Relaxed structures from a DFT study of Pd on Zr's site in Pb2ZrTiO6 (R3m)

They can include metastable forms and reference structures, such as a clean host or a free molecule. Learned potentials proposed many of the starting structures, and made any amorphous part.

A periodic cell (O36Pb12PdTi6Zr5, charge +4, atomic moments summing to 1.8 μB), relaxed in r2SCAN with forces of up to 0.24 eV/Å left:
60
Lattice="5.7339 -6.621 -4.7477 -2.867 8.2762 -4.7477 5.7339 6.621 4.7477" pbc="T T T"
O 3.991 3.112 -7.687
O 3.169 0.188 -7.594
Pb 2.9 4.972 -6.995
Ti 2.757 1.58 -6.19
O 2.601 3.369 -5.353
O 5.509 -1.656 -5.306
O 4.385 1.049 -5.301
O 4.41 5.472 -5.341
O 7.192 5.906 -5.256
O 1.684 6.127 -5.323
Pb 5.753 3.277 -4.895
Pb 2.936 -1.715 -4.82
Zr 8.677 5.036 -3.893
Zr 5.676 0.007 -3.841
Zr 2.879 4.982 -3.796
O 1.253 4.22 -2.871
O 1.215 8.982 -2.916
O 3.569 -3.26 -2.808
O 6.888 -1.452 -2.849
O 4.01 -0.579 -2.837
O 5.917 1.723 -2.777
O 4.281 3.95 -2.788
O 3.024 6.812 -2.831
O 7.111 8.79 -2.808
O 4.061 9.338 -2.793
O 7.054 4.283 -2.748
Pb 2.93 1.742 -2.497
Pb 8.736 1.742 -2.496
Pb -0.006 6.72 -2.458
Pb 2.711 11.393 -2.49
Pb 5.732 6.542 -2.438
Ti 2.841 -1.575 -1.453
Ti -0.013 3.351 -1.507
Ti 5.902 3.359 -1.547
Ti 8.61 -1.619 -1.403
Ti 2.929 8.217 -1.353
O 1.579 2.703 -0.573
O 8.266 -0.071 -0.457
O 4.382 2.061 -0.517
O 10.134 2.295 -0.532
O 5.494 4.901 -0.492
O 1.518 7.346 -0.463
O 7.258 7.254 -0.466
O 4.363 7.563 -0.453
O 2.675 9.937 -0.512
O 4.52 12.205 -0.481
O 2.553 -0.013 -0.442
O 7.249 2.672 -0.413
Pb 0.067 0.179 -0.065
Pb 2.824 4.897 -0.117
Pb 5.748 9.904 -0.048
Pb 5.591 0.086 0.053
Pd 2.825 1.725 0.71
Zr 8.638 1.628 0.908
Zr 5.713 6.503 0.984
O 3.271 3.348 1.685
O 3.968 5.879 1.946
O 4.261 10.52 1.929
O 7.109 5.337 1.954
O 5.848 8.264 1.955

A periodic cell (O36Pb12PdTi6Zr5, charge +3, atomic moments summing to 0.9 μB), relaxed in r2SCAN with forces of up to 0.23 eV/Å left:
60
Lattice="5.7339 -6.621 -4.7477 -2.867 8.2762 -4.7477 5.7339 6.621 4.7477" pbc="T T T"
O 4.29 2.722 -7.674
O 3.035 0.152 -7.603
Ti 2.754 1.576 -6.142
O 7.276 5.904 -5.389
O 4.36 0.964 -5.302
O 2.729 3.302 -5.259
O 4.425 5.595 -5.325
O 5.53 -1.698 -5.229
O 1.445 6.017 -5.208
Pb 5.671 3.274 -4.928
Pb 0.024 3.311 -4.763
Zr 5.739 -0.042 -3.852
Zr 2.86 4.991 -3.883
Zr 8.604 5.005 -3.841
O 1.315 8.751 -3.08
O 5.851 1.747 -2.878
O 3.153 6.836 -2.884
O 3.914 9.654 -2.865
O 3.194 -3.171 -2.837
O 7.145 -1.144 -2.827
O 3.992 -0.628 -2.843
O 4.283 4.015 -2.841
O 1.27 4.227 -2.814
O 6.994 4.256 -2.827
O 7.187 8.988 -2.745
Pb 5.879 -3.469 -2.523
Pb 2.951 1.683 -2.523
Pb 8.726 1.777 -2.472
Pb 5.655 6.467 -2.471
Pb -0.06 6.797 -2.525
Pb 2.811 11.548 -2.267
Ti 5.814 3.311 -1.564
Ti 2.922 -1.71 -1.507
Ti 0.057 3.357 -1.476
Ti 8.558 -1.523 -1.426
Ti 2.852 8.222 -1.445
O 2.495 -0.013 -0.564
O 4.404 2.137 -0.628
O 7.255 2.652 -0.562
O 5.471 4.94 -0.579
O 1.482 7.34 -0.566
O 2.579 9.945 -0.583
O 4.366 12.125 -0.588
O 10.102 2.357 -0.515
O 1.55 2.679 -0.453
O 4.33 7.625 -0.519
O 8.378 -0.041 -0.382
O 7.258 7.266 -0.414
Pb 5.7 0.112 -0.089
Pb 2.897 4.844 -0.088
Pb 8.644 4.918 -0.102
Pb 0.11 0.128 -0.048
Pd 2.949 1.611 0.67
Zr 8.663 1.709 0.917
Zr 5.657 6.559 0.926
O 3.526 3.207 1.721
O 6.846 5.157 1.895
O 4.019 5.898 1.917
O 4.261 10.535 1.918
O 5.851 8.284 1.968

A periodic cell (O36Pb12PdTi6Zr5, charge -2, atomic moments summing to 2 μB), relaxed in r2SCAN with forces of up to 0.14 eV/Å left:
60
Lattice="5.7339 -6.621 -4.7477 -2.867 8.2762 -4.7477 5.7339 6.621 4.7477" pbc="T T T"
O 3.055 0.125 -7.632
O 4.009 2.635 -7.576
Ti 2.902 1.683 -6.26
O 5.563 -1.641 -5.301
O 4.395 0.991 -5.318
O 2.681 3.311 -5.28
O 4.402 5.65 -5.313
O 1.501 5.932 -5.295
O 7.255 5.951 -5.306
Pb 0.048 3.329 -4.828
Pb 5.787 3.347 -4.843
Zr 5.753 0.007 -3.893
Zr 2.891 4.98 -3.885
Zr 8.641 5.021 -3.914
O 3.081 -3.194 -2.913
O 7.168 -1.014 -2.87
O 4.142 -0.689 -2.877
O 0.202 1.767 -2.9
O 5.957 1.775 -2.919
O 4.324 3.953 -2.885
O 1.259 4.288 -2.882
O 7.029 4.266 -2.919
O 3.075 6.703 -2.862
O 4.131 9.226 -2.892
O 1.484 8.809 -2.84
O 7.102 8.91 -2.84
Pb 5.894 -3.372 -2.503
Pb 8.628 1.705 -2.482
Pb 5.777 6.689 -2.476
Pb 0.091 6.802 -2.515
Pb 2.87 1.628 -2.37
Ti 2.884 -1.705 -1.535
Ti 8.62 -1.625 -1.506
Ti 5.763 3.343 -1.548
Ti -0.002 3.377 -1.53
Ti 2.876 8.288 -1.517
O 2.671 -0.063 -0.616
O 8.444 0.023 -0.57
O 4.495 2.352 -0.604
O 10.13 2.358 -0.582
O 1.46 2.68 -0.602
O 7.29 2.659 -0.603
O 5.592 4.971 -0.577
O 1.546 7.303 -0.555
O 7.261 7.304 -0.578
O 4.417 7.615 -0.587
O 2.694 9.939 -0.58
O 4.409 12.249 -0.578
Pb 0.132 0.127 -0.052
Pb 8.598 4.99 -0.07
Pb 5.633 0.072 -0.042
Pb 2.886 4.865 -0.025
Pd 2.878 1.672 0.803
Zr 8.606 1.667 0.842
Zr 5.746 6.631 0.852
O 7.165 5.588 1.84
O 3.106 3.513 1.912
O 4.152 5.94 1.882
O 4.279 10.547 1.853
Pb 5.573 3.286 2.223

A periodic cell (O36Pb12PdTi6Zr5, charge -3, atomic moments summing to 0.9 μB), relaxed in r2SCAN with forces of up to 0.19 eV/Å left:
60
Lattice="5.7339 -6.621 -4.7477 -2.867 8.2762 -4.7477 5.7339 6.621 4.7477" pbc="T T T"
O 4.191 2.322 -7.697
Ti 2.812 1.668 -6.295
O 3.037 3.342 -5.356
O 5.878 -1.739 -5.271
O 4.478 0.946 -5.329
O 1.52 5.818 -5.312
O 7.308 5.973 -5.22
O 1.615 0.819 -5.141
Pb 5.498 3.401 -5.128
O 4.446 5.825 -5.067
Zr 5.714 0.028 -3.98
Zr 2.782 4.971 -3.92
Zr 8.556 5.055 -3.92
O 4.273 -0.957 -2.962
O 1.378 3.98 -2.882
O 4.382 3.995 -2.871
O 7.179 3.976 -2.889
Pb -0.17 7.163 -2.864
O 4.294 8.952 -2.853
O 7.226 -1.08 -2.827
O 7.223 8.982 -2.82
O 5.873 1.583 -2.696
O 3.015 6.535 -2.652
O 8.706 6.618 -2.674
O 1.593 8.9 -2.745
Pb 5.534 -3.145 -2.607
Pb 8.406 1.832 -2.568
Pb 5.484 6.725 -2.641
Pb 2.838 1.627 -2.391
O 0.253 11.443 -2.244
Ti 2.795 -1.731 -1.552
Ti -0.076 3.369 -1.611
Ti 5.699 3.377 -1.622
Ti 8.548 -1.606 -1.473
Ti 2.856 8.275 -1.529
O 1.267 2.161 -0.888
O 3.025 -0.105 -0.659
O 8.671 0.038 -0.581
O 5.833 4.993 -0.639
O 4.488 7.509 -0.604
O 2.986 9.929 -0.558
O 4.459 2.471 -0.545
O 10.125 2.477 -0.451
O 7.26 2.595 -0.526
O 4.453 12.412 -0.382
O 1.705 7.354 -0.319
Pb -0.001 0.237 -0.172
Pb 5.316 0.285 -0.208
Pb 8.445 4.998 -0.171
Pb 2.728 5.092 -0.209
Pb 5.549 9.828 -0.111
Zr 8.546 1.655 0.811
Pd 2.219 2.531 0.842
Zr 5.693 6.576 0.837
O 4.196 5.571 1.771
O 5.607 8.304 1.807
O 8.698 3.344 1.934
O 7.245 5.674 1.896
O 4.326 10.602 1.884
Pb 5.329 3.183 2.161

A periodic cell (O36Pb12PdTi6Zr5, charge -4), relaxed in r2SCAN with forces of up to 0.25 eV/Å left:
60
Lattice="5.7339 -6.621 -4.7477 -2.867 8.2762 -4.7477 5.7339 6.621 4.7477" pbc="T T T"
O 4.163 2.137 -7.577
Ti 2.935 1.647 -6.221
O 2.82 3.341 -5.352
O 5.878 -1.698 -5.312
O 4.216 5.926 -5.28
O 1.348 5.765 -5.19
O 4.196 0.828 -5.12
Pb 5.936 3.268 -5.018
Pb 0.185 3.179 -4.85
O 7.082 6.124 -4.889
Zr 5.759 -0.002 -3.961
Zr 2.912 4.993 -3.887
Zr 8.659 5.029 -3.947
O 7.148 3.962 -2.99
O 7.304 -0.946 -2.928
O 1.416 3.94 -2.912
O 4.413 4.069 -2.854
Pb 0.129 7.164 -2.865
O 7.218 8.947 -2.932
O 1.616 8.984 -2.929
O 4.358 -0.972 -2.841
O 5.872 1.621 -2.755
O 4.279 9.053 -2.785
O 2.815 6.638 -2.729
Pb 6.007 6.718 -2.589
Pb 5.698 -3.161 -2.483
Pb 8.542 1.726 -2.509
O 8.424 6.482 -2.514
Pb 2.857 1.611 -2.317
O 0.366 11.468 -2.113
Ti -0.058 3.374 -1.594
Ti 5.776 3.378 -1.643
Ti 2.94 8.225 -1.57
Ti 2.825 -1.736 -1.541
Ti 8.637 -1.635 -1.42
O 1.281 2.227 -0.794
O 8.61 0.136 -0.65
O 2.703 10.043 -0.657
O 3.054 -0.086 -0.629
O 4.553 2.457 -0.589
O 7.302 2.626 -0.574
O 5.921 5.017 -0.634
O 1.361 7.607 -0.57
O 10.088 2.535 -0.495
O 7.038 7.623 -0.493
O 4.278 12.589 -0.452
O 4.221 7.498 -0.442
Pb 5.391 0.205 -0.295
Pb 0.092 0.225 -0.136
Pb 2.76 4.913 -0.119
Pb 8.538 4.958 -0.127
Zr 8.569 1.657 0.829
Zr 5.686 6.562 0.859
Pd 2.232 2.571 0.984
Pb 5.365 2.943 1.944
O 8.622 3.393 1.913
O 4.248 5.56 1.878
O 7.336 5.838 1.857
O 5.592 8.299 1.858
O 4.347 10.655 1.878

A periodic cell (O36Pb12PdTi6Zr5, charge -4), relaxed in r2SCAN with forces of up to 0.13 eV/Å left:
60
Lattice="5.7339 -6.621 -4.7477 -2.867 8.2762 -4.7477 5.7339 6.621 4.7477" pbc="T T T"
O 4.211 1.781 -7.656
O 1.668 2.596 -7.663
Ti 2.819 1.55 -6.287
O 5.693 -1.663 -5.319
O 2.923 3.278 -5.326
O 1.303 5.73 -5.254
O 7.051 5.666 -5.254
O 4.286 5.769 -5.328
O 4.156 0.731 -5.216
Pb 5.584 3.285 -4.938
Pb 2.948 -1.705 -4.808
Zr 5.752 -0.045 -3.872
Zr 2.836 4.981 -3.94
Zr 8.51 4.976 -3.901
O 4.228 -0.981 -2.901
O 7.252 -0.919 -2.867
O 1.369 4.04 -2.876
O 4.367 4.164 -2.873
O 2.749 6.701 -2.859
Pd -0.492 10.144 -2.933
O 5.644 1.655 -2.787
O 7.127 3.953 -2.795
O 1.808 9.213 -2.835
O 8.246 6.555 -2.69
O 4.474 8.91 -2.671
Pb 5.789 -3.483 -2.568
Pb 8.76 1.48 -2.54
Pb 0.01 6.586 -2.537
Pb 5.62 6.619 -2.488
Pb 2.877 1.681 -2.321
Ti 2.827 -1.749 -1.556
Ti 5.815 3.257 -1.557
Ti -0.062 3.353 -1.595
Ti 8.575 -1.648 -1.516
Ti 2.834 8.225 -1.521
O 2.912 -0.058 -0.679
O 1.24 2.386 -0.716
O 4.272 2.533 -0.668
O 9.896 2.589 -0.638
O 1.3 7.553 -0.58
O 6.97 7.579 -0.597
O 8.61 0 -0.542
O 5.661 4.92 -0.51
O 4.171 7.273 -0.536
O 2.983 9.881 -0.492
O 4.225 12.553 -0.485
O 7.019 2.405 -0.414
Pb 0.392 0.109 -0.202
Pb 3.028 4.644 -0.2
Pb 5.252 0.261 -0.148
Pb 5.633 9.905 -0.144
Zr 5.722 6.592 0.833
Zr 8.599 1.572 0.85
O 3.283 3.674 1.809
O 5.49 8.444 1.754
O 4.413 10.889 1.829
O 8.498 3.38 1.863
O 7.244 5.811 1.865
O 4.237 5.961 2.025
Pb 5.559 3.134 2.186

A periodic cell (O78Pb26PdTi13Zr12, charge -2, atomic moments summing to 2 μB), relaxed in r2SCAN:
130
Lattice="11.4679 -3.3105 4.7477 8.6009 1.6552 -9.4954 2.867 8.2762 9.4954" pbc="T T T"
O 9.849 2.528 -7.62
Ti 8.569 1.654 -6.243
O 7.164 0.748 -5.324
O 12.88 0.742 -5.324
O 10.029 0.893 -5.319
O 15.763 0.897 -5.297
O 8.482 3.31 -5.323
Pb 11.45 3.302 -4.791
Zr 11.422 0 -3.874
Zr 17.162 -0.023 -3.865
Zr 8.563 4.957 -3.863
O 12.896 -0.96 -2.878
O 18.626 -0.967 -2.868
O 15.589 -0.814 -2.882
O 17.239 1.749 -2.875
O 5.76 1.761 -2.883
O 11.557 1.757 -2.889
O 10.031 3.992 -2.869
O 6.988 4.168 -2.889
O 12.719 4.195 -2.888
Pb 14.288 1.647 -2.444
Pb 11.411 6.692 -2.438
Pb 8.55 1.67 -2.335
Ti 14.296 -1.648 -1.499
Ti 5.666 3.337 -1.522
Ti 11.445 3.344 -1.513
Ti 17.164 3.301 -1.497
O 8.484 -0.069 -0.591
O 2.733 0.006 -0.575
O 14.241 0.008 -0.592
O 4.267 2.431 -0.585
O 10.111 2.424 -0.591
O 15.784 2.412 -0.571
O 7.108 2.604 -0.601
O 12.931 2.564 -0.585
O 18.647 2.555 -0.579
O 11.351 4.979 -0.556
O 17.085 4.964 -0.585
O 12.897 7.401 -0.58
O 10.045 7.542 -0.573
Pb 17.137 0.007 -0.04
Pb 5.798 0.079 0.013
Pb 11.281 0.079 -0.008
Pb 8.563 4.857 -0.002
Pb 14.313 4.989 -0.02
Pd 8.542 1.66 0.806
Zr 2.827 1.655 0.875
Zr 14.264 1.669 0.871
Zr 11.434 6.617 0.883
Zr 17.186 6.634 0.868
O 15.761 0.705 1.842
O 11.485 -1.576 1.904
O 4.266 0.692 1.891
O 10.118 0.709 1.932
O 6.907 0.848 1.95
O 12.763 0.816 1.882
O 2.907 3.417 1.86
O 14.412 3.415 1.871
O 20.127 3.397 1.872
O 8.719 3.502 1.922
O 18.643 5.649 1.86
O 7.152 5.663 1.877
O 12.928 5.692 1.874
O 15.621 5.823 1.852
O 9.861 5.893 1.901
O 11.517 8.388 1.863
Pb 11.148 3.151 2.241
Pb 14.277 -1.637 2.306
Pb 8.578 -1.455 2.298
Pb 5.839 3.208 2.288
Pb 17.135 3.363 2.306
Pb 8.592 8.249 2.308
Pb 14.353 8.257 2.309
Ti 14.251 4.946 3.248
Ti 5.707 0.014 3.253
Ti 11.421 -0.004 3.253
Ti 8.562 4.962 3.256
Ti 20.027 4.99 3.25
O 10.018 -0.872 4.202
O 12.896 -0.776 4.183
O 5.573 1.652 4.214
O 11.362 1.662 4.189
O 17.048 1.681 4.162
O 7.168 4.052 4.18
O 12.936 4.092 4.235
O 18.63 4.097 4.177
O 4.312 4.206 4.162
O 10.043 4.231 4.197
O 15.78 4.229 4.158
O 8.457 6.638 4.181
O 14.232 6.623 4.164
O 19.966 6.639 4.157
Pb 8.555 1.639 4.731
Pb 14.296 1.652 4.713
Pb 5.682 6.648 4.709
Pb 11.428 6.608 4.708
Pb 17.135 6.609 4.703
Zr 5.69 3.33 5.628
Zr 11.442 3.305 5.614
Zr 17.167 3.307 5.613
Zr 8.561 8.28 5.627
O 12.882 2.343 6.636
O 7.162 2.357 6.616
O 9.857 2.512 6.606
O 15.567 2.544 6.597
O 5.787 5.077 6.617
O 11.501 5.06 6.609
O 17.222 5.061 6.617
O 4.29 7.317 6.613
O 10.026 7.312 6.614
O 6.98 7.493 6.616
O 12.73 7.457 6.611
Pb 14.337 4.951 7.046
Pb 11.461 0.005 7.062
Pb 8.586 4.955 7.052
Ti 14.323 1.643 7.992
Ti 5.71 6.633 7.995
Ti 11.437 6.598 7.979
O 12.912 0.75 8.923
O 14.232 3.3 8.916
O 10.026 5.703 8.908
O 15.774 5.712 8.924
O 12.904 5.832 8.918
O 7.163 5.854 8.915
O 18.628 5.863 8.92
Pb 11.447 3.292 9.467
Zr 14.284 4.983 10.366
O 12.748 4.125 11.354
O 8.636 6.71 11.379
Pb 14.307 4.953 14.208

A periodic cell (O78Pb26PdTi13Zr12), relaxed in r2SCAN:
130
Lattice="11.4679 -3.3105 4.7477 8.6009 1.6552 -9.4954 2.867 8.2762 9.4954" pbc="T T T"
O 9.948 2.446 -7.614
Ti 8.616 1.66 -6.248
O 7.176 0.798 -5.335
O 10.034 0.813 -5.317
O 12.921 0.83 -5.257
O 8.604 3.294 -5.317
Pb 11.422 3.293 -4.777
Zr 11.477 -0.039 -3.855
Zr 17.217 0.016 -3.916
Zr 8.576 4.948 -3.861
O 15.71 -0.893 -2.887
O 18.691 -0.95 -2.886
O 11.431 1.737 -2.879
O 17.187 1.742 -2.859
O 5.714 1.753 -2.878
O 7.052 4.088 -2.864
O 10.12 4.076 -2.884
O 12.82 4.051 -2.867
O 12.995 -0.901 -2.85
Pb 8.619 1.586 -2.474
Pb 14.397 1.645 -2.425
Pb 11.394 6.647 -2.447
Ti 14.309 -1.652 -1.485
Ti 5.709 3.333 -1.519
Ti 11.5 3.299 -1.53
Ti 17.2 3.308 -1.506
O 2.815 -0.004 -0.559
O 8.584 0.012 -0.579
O 14.363 -0.007 -0.557
O 4.301 2.435 -0.579
O 7.171 2.48 -0.568
O 10.028 2.462 -0.578
O 12.899 2.455 -0.574
O 15.771 2.459 -0.554
O 18.646 2.495 -0.573
O 11.455 4.943 -0.574
O 17.178 4.97 -0.573
O 12.902 7.425 -0.571
O 10.052 7.458 -0.566
Pb 5.854 0.047 -0.054
Pb 8.596 4.847 -0.056
Pb 11.375 0.044 -0.049
Pb 17.148 0.017 -0.044
Pb 14.369 4.982 -0.017
Pb 11.498 9.879 -0.024
Pd 8.601 1.652 0.644
Zr 2.915 1.628 0.915
Zr 14.3 1.66 0.903
Zr 11.427 6.564 0.871
O 10.009 0.827 1.75
O 7.195 0.84 1.759
O 8.623 3.282 1.758
O 11.431 -1.523 1.881
O 15.815 0.743 1.899
O 4.46 0.797 1.892
O 12.742 0.81 1.876
O 2.874 3.41 1.872
O 14.363 3.422 1.88
O 20.105 3.384 1.872
O 7.247 5.641 1.878
O 9.929 5.678 1.879
O 18.688 5.666 1.873
O 13.027 5.811 1.878
O 15.71 5.768 1.872
O 11.533 8.339 1.863
Pb 8.602 -1.314 2.21
Pb 6.016 3.126 2.221
Pb 11.162 3.123 2.21
Pb 14.45 -1.745 2.302
Pb 17.212 3.42 2.311
Pb 14.191 8.109 2.27
Pb 8.587 8.466 2.27
Ti 5.656 -0.056 3.289
Ti 11.558 -0.052 3.285
Ti 14.297 4.913 3.263
Ti 8.586 5.039 3.284
Ti 20.072 5.007 3.253
O 7.199 -0.78 4.159
O 10.031 -0.802 4.158
O 12.909 -0.809 4.225
O 5.777 1.647 4.163
O 17.159 1.632 4.202
O 11.418 1.65 4.155
O 7.197 4.072 4.162
O 10.013 4.111 4.151
O 12.931 4.149 4.232
O 18.626 4.125 4.181
O 4.284 4.162 4.23
O 15.788 4.161 4.182
O 8.576 6.592 4.228
O 14.314 6.627 4.176
O 20.04 6.583 4.218
Pb 8.579 1.658 4.679
Pb 14.345 1.658 4.743
Pb 17.228 6.548 4.72
Pb 5.671 6.623 4.734
Pb 11.483 6.629 4.707
Zr 5.722 3.296 5.6
Zr 11.448 3.303 5.591
Zr 17.233 3.272 5.633
Zr 8.602 8.278 5.619
O 7.237 2.427 6.635
O 9.935 2.437 6.624
O 12.937 2.406 6.613
O 15.628 2.51 6.624
O 17.229 5.043 6.621
O 5.8 5.06 6.611
O 11.465 5.071 6.627
O 4.341 7.361 6.621
O 10.12 7.42 6.622
O 12.784 7.425 6.62
O 7.032 7.486 6.628
Pb 11.503 0.055 7.059
Pb 14.371 4.846 7.054
Pb 8.53 4.909 7.064
Ti 14.372 1.61 8.006
Ti 5.719 6.605 8.011
Ti 11.465 6.557 7.961
O 12.897 0.802 8.913
O 14.308 3.307 8.924
O 15.799 5.746 8.946
O 7.159 5.789 8.927
O 10.027 5.798 8.919
O 12.9 5.806 8.928
O 18.669 5.819 8.905
Pb 11.479 3.262 9.468
Zr 8.627 5.001 10.386
Zr 14.302 4.986 10.385
O 12.814 4.059 11.376
O 8.678 6.762 11.38

A periodic cell (O78Pb26PdTi13Zr12, charge +2, atomic moments summing to 1.8 μB), relaxed in r2SCAN:
130
Lattice="11.4679 -3.3105 4.7477 8.6009 1.6552 -9.4954 2.867 8.2762 9.4954" pbc="T T T"
O 9.909 2.511 -7.592
Ti 8.604 1.674 -6.242
O 7.195 0.743 -5.326
O 12.946 0.747 -5.274
O 10.047 0.888 -5.298
O 8.5 3.305 -5.31
Pb 11.412 3.318 -4.787
Zr 11.46 -0.016 -3.852
Zr 17.198 0.035 -3.9
Zr 8.568 4.969 -3.86
O 12.931 -0.976 -2.851
O 18.642 -0.992 -2.884
O 15.648 -0.813 -2.881
O 5.788 1.765 -2.864
O 11.535 1.75 -2.872
O 10.053 3.999 -2.88
O 7.007 4.176 -2.854
O 12.753 4.163 -2.855
O 17.258 1.758 -2.847
Pb 8.624 1.631 -2.489
Pb 14.375 1.676 -2.429
Pb 11.392 6.688 -2.449
Ti 14.308 -1.635 -1.482
Ti 5.706 3.343 -1.512
Ti 11.495 3.332 -1.533
Ti 17.189 3.326 -1.496
O 8.429 0.049 -0.557
O 10.064 2.35 -0.593
O 4.337 2.395 -0.571
O 12.923 2.556 -0.564
O 18.664 2.569 -0.559
O 11.33 4.953 -0.566
O 17.099 4.987 -0.557
O 12.921 7.39 -0.56
O 10.066 7.549 -0.554
O 2.741 0.008 -0.548
O 14.255 0.009 -0.543
O 15.789 2.424 -0.548
O 7.226 2.604 -0.544
Pb 5.843 0.062 -0.064
Pb 11.398 0.074 -0.076
Pb 8.587 4.897 -0.086
Pb 17.157 0.032 -0.049
Pb 14.359 4.991 -0.025
Pb 11.478 9.869 -0.027
Pd 8.602 1.674 0.651
Zr 2.892 1.625 0.912
Zr 14.3 1.675 0.898
Zr 11.405 6.569 0.878
O 9.951 0.764 1.718
O 7.158 0.961 1.75
O 8.839 3.278 1.718
O 5.908 -1.491 1.876
O 11.512 -1.481 1.886
O 15.773 0.702 1.906
O 4.428 0.755 1.895
O 12.671 0.947 1.886
O 2.979 3.413 1.875
O 14.446 3.438 1.875
O 20.172 3.403 1.886
O 7.195 5.53 1.86
O 18.645 5.631 1.876
O 12.962 5.734 1.871
O 9.862 5.767 1.895
O 15.647 5.861 1.896
O 11.583 8.349 1.87
Pb 8.567 -1.339 2.243
Pb 14.466 -1.755 2.296
Pb 11.214 3.117 2.308
Pb 5.818 3.188 2.287
Pb 17.195 3.388 2.31
Pb 14.171 8.116 2.273
Pb 8.587 8.468 2.27
Ti 11.544 -0.059 3.297
Ti 5.635 -0.047 3.295
Ti 14.292 4.923 3.257
Ti 20.047 5.025 3.257
Ti 8.561 5.056 3.285
O 7.217 4.005 4.149
O 10.053 -0.848 4.159
O 7.22 -0.708 4.155
O 5.669 1.645 4.184
O 11.311 1.662 4.155
O 17.082 1.658 4.19
O 12.908 4.066 4.171
O 18.65 4.082 4.191
O 4.33 4.214 4.186
O 10.026 4.177 4.157
O 15.786 4.212 4.202
O 8.463 6.599 4.231
O 14.193 6.618 4.189
O 19.946 6.621 4.203
O 12.926 -0.729 4.25
Pb 8.549 1.69 4.679
Pb 14.355 1.661 4.737
Pb 17.209 6.565 4.726
Pb 5.661 6.668 4.729
Pb 11.484 6.651 4.693
Zr 5.712 3.326 5.617
Zr 11.439 3.316 5.616
Zr 17.219 3.285 5.638
Zr 8.602 8.29 5.626
O 12.9 2.337 6.614
O 7.181 2.375 6.643
O 9.885 2.528 6.64
O 15.602 2.563 6.632
O 17.296 5.04 6.644
O 5.842 5.087 6.616
O 11.55 5.081 6.64
O 4.294 7.339 6.634
O 10.058 7.34 6.635
O 12.729 7.529 6.641
O 6.987 7.559 6.63
Pb 11.474 0.054 7.062
Pb 8.546 4.944 7.067
Pb 14.385 4.91 7.055
Ti 14.342 1.647 8.004
Ti 5.708 6.615 8.014
Ti 11.453 6.576 7.964
O 12.936 0.749 8.922
O 14.235 3.323 8.937
O 10.07 5.738 8.933
O 15.816 5.712 8.95
O 7.184 5.869 8.938
O 12.928 5.913 8.94
O 18.683 5.894 8.92
Pb 11.458 3.303 9.476
Zr 8.603 5.009 10.389
Zr 14.29 5.017 10.39
O 12.763 4.16 11.382
